Simulation summary

## CsPbCO3F (P-6m2), +1.5% biaxial strain in the (0001) plane, other dimensions held
PBEsol results
calculated energy band gap: 3.5 eV
observed: unstrained CsPbCO3F (P-6m2): band gap 4.1 eV (experimental value quoted from Tran et al. 2014)

## Tl2O2ClBr (Pmm2)
DD-r²SCANH+SOC results
calculated energy band gap: 2.3 eV